First-principles data

Al$_2$Cd$_2$InScO$_8$ (space group Pm, No. 6), pressure: 6 GPa by GGA-PBE => distance from Al to its farthest first-shell neighbor 1.915 Å, dilatation ΔV/V -3.686 %
ScFe2 (space group Fd-3m) by GGA-PBEsol => cell volume per atom 13 A^3/atom [experimental value: volume = 14.53 Å³/atom (diffraction)]
AlAgCs$_2$Br$_6$ (space group Fm$\bar{3}$m, No. 225) by HSEsol => calculated energy gap 2.3 eV
AlGaSc$_2$O$_6$ (space group R3, No. 146) by DFT-LDA => average electron effective mass 2.54 m_0
cubic sodium selenoantimonate (space group I$\bar{4}$3m, No. 217), under biaxial strain of -1.2% in the (001) plane by GGA-PBEsol => strain-induced change in total energy 0.877 meV/atom, mean in-plane stress σ$_∥$ (positive = tensile) -0.448 GPa
LiInO2 (space group I41/amd), -3% biaxial strain in the (001) plane by MACE-MPA-0+D3(BJ) (machine-learned potential) => strain-induced change in total energy 17.30 meV/atom, mean in-plane stress σ$_∥$ (positive = tensile) -8.689 GPa
aluminium phosphate (space group I$\bar{4}$, No. 82) by GGA-PBEsol => lowest optical phonon frequency at Γ (imaginary shown as negative) 112.8 1/cm
Nb$_2$VHfN$_4$ (space group P2/m, No. 10) by SevenNet-0 (machine-learned potential) => cell volume per atom 11 A^3/atom